Computed values

Formula & Symmetry & System & Method & Remark & Result & experiment \\
\hline
Zr10PdPt & C2/m & - & LDA & - & DOS near E_F (about ±0.4 eV) 1.270 states/eV per atom & - \\
Mg2Pb2S3Se & Cmm2 & - & B1WC & - & cell volume per atom 28.8 A^3/atom & - \\
Mg2Mn2S3Se & R3m & - & PET-OMat-S (machine-learned potential) & not the ground state; without LO-TO splitting & maximum zone-center phonon frequency (no LO-TO splitting) 360 cm-1 & - \\
Fe3B2 & P4/mbm & at 6 GPa & LDA (VWN) & - & magnetization M 0.90 μ_B/atom & - \\
La2Ni4ZnGa3 & P-4m2 & uniaxially strained by -1.2% along [110] & r2SCAN & - & mean strain normal to the load axis 0.611 % & - \\
Co4Pt5Ni & P4/mmm & at 1.5 GPa & r2SCAN & - & DOS near E_F (about ±0.2 eV) 0.850 states/eV per atom; spin polarization ratio near the Fermi energy -63.68 %; maximum atom-resolved spin moment 2.166 μB & - \\
Pb2Zn2STe3 & R3m & - & r2SCAN & - & CBM effective mass 0.43 m_e & - \\
WO3 & P6322 & - & PET-MAD-S 1.6+D3(BJ) (machine-learned potential) & - & cell volume per atom 11.7 A^3/atom & WO3 (P21/c): volume 13.24 Å³/atom (diffraction) \\
wurtzite ZnS & P63mc & started as wurtzite & PBEsol & - & calculated E_gap 2.16 eV & band gap 3.91 eV (2H, 2 K, gap at Gamma) \\
MgZn5S3Te3 & P3m1 & - & PET-OMAD-S+D3(BJ) (machine-learned potential) & - & VRH shear modulus G 23.94 GPa; polycrystalline Young's modulus (Hill) 63.63 GPa; C11 96.30 GPa; C12 49.32 GPa; C13 39.43 GPa; C33 108.6 GPa & - \\
NbZrW2C4 & P2/m & - & PBEsol & - & DOS near E_F (about ±0.4 eV) 0.349 states/eV per atom & - \\
Na2RbAsF6 & Fm-3m & - & r2SCAN & - & spectral reflectance at 589 nm 4.364 %; refractive index at 589 nm 1.528; k at 589 nm 0.000; refractive index at 193 nm 1.080; k at 193 nm 0.090 & - \\
PbSiAs2 & I-42d & - & AM05 & - & formation energy 0.04 eV atom⁻¹ & - \\
SrTlO6I & P312 & - & PBEsol & - & C33 84.20 GPa; C44 34.39 GPa; Poisson's ratio ν_H in the Hill approximation 0.318; longitudinal sound velocity v_l (polycrystalline) 4.520 km/s; polycrystalline shear wave velocity 2.335 km/s; elastic Debye temperature θ_D 313.6 K & - \\
YRuIr & Imma & (001) plane strained biaxially by -3.6% & r2SCAN & - & cell volume per atom 17.4 A^3/atom & - \\
Co4Pt3Ni & Immm & - & EAM (force field) & - & bulk modulus B 209 GPa & - \\
SrMg2P2O8 & P-3 & - & PBEsol+D3(BJ) & doubtful & direction-averaged hole mass m_h (harmonic mean) 4.771 m_e & - \\
Co3Ni3Pd2 & Pmmm & - & EAM (force field) & without LO-TO splitting & maximum zone-center phonon frequency (no LO-TO splitting) 279 cm-1 & - \\
Al2BAs3 & Imm2 & +1.5% shear, axes [001] and [100] & PBEsol & - & mean NN distance 2.211 Å; distance from arsenic to the closest atom in its first coordination shell 2.082 Å; maximum distance from As to its first-shell neighbors 2.464 Å & - \\
Ba2NiAg3Si2 & P3m1 & - & PBEsol & - & C33 88.08 GPa; C44 14.11 GPa; Poisson's ratio ν_H in the Hill approximation 0.323; longitudinal sound velocity v_l (polycrystalline) 3.755 km/s; polycrystalline shear wave velocity 1.920 km/s; elastic Debye temperature θ_D 225.1 K & - \\
Co7Pb & I4/mmm & - & PBEsol & - & DOS near E_F (about ±0.2 eV) 1.371 states/eV per atom; spin polarization ratio near the Fermi energy -65.28 %; VRH shear modulus G 68.43 GPa; polycrystalline Young's modulus (Hill) 182.6 GPa; C11 254.1 GPa; C12 146.1 GPa & - \\
Ni4In5 & I4/mmm & - & r2SCAN & - & theoretical density 8.977 g/cm3; mean NN distance 2.664 Å; cell length a 8.339 Å; cell parameter along the c axis 4.303 Å; ⟨d⟩ from the In site to its 12 NNs 2.903 Å & - \\
Pt3S2Te2Se2 & - & 2D sheet, biaxial in-plane strain ε = +2% & PBEsol & - & strain energy 8.405 meV per atom; avg. in-plane σ_2D (tension > 0) 1.768 N/m & - \\
AlSe & - & 2D sheet & LDA & without LO-TO splitting & maximum zone-center phonon frequency (no LO-TO splitting) 462 cm-1 & - \\
Zn7S5Se2 & C2/m & - & LDA & doubtful: it includes the strain energy of another functional's geometry & formation energy -0.58 eV atom⁻¹ & - \\
CuInGaTe4 & P222 & - & PBEsol & - & formation energy -0.18 eV atom⁻¹ & - \\
BaSrGe4O6 & Amm2 & - & DSH & - & calculated E_gap 2.51 eV & - \\
C20H14F4O4 & P-1 & at 2 GPa & r2SCAN+D3(BJ) & - & calculated E_gap 2.54 eV & - \\
Cs2WO3 & P-62c & - & PBEsol & - & static relative permittivity 7.1 & - \\
Pb3Se4 & Pbam & - & PBEsol & doubtful: it relaxed to a cell whose proportions differ from the given one's by over 8% & formation energy -0.32 eV atom⁻¹ & - \\
PdAu6Ga & I4/mmm & - & OFR2 & - & formation energy -0.11 eV atom⁻¹ & - \\
U2Hf & P6/mmm & - & HSE03 & - & DOS near E_F (about ±0.2 eV) 1.133 states/eV per atom; mean Fermi speed 3.017 10⁵ m/s & - \\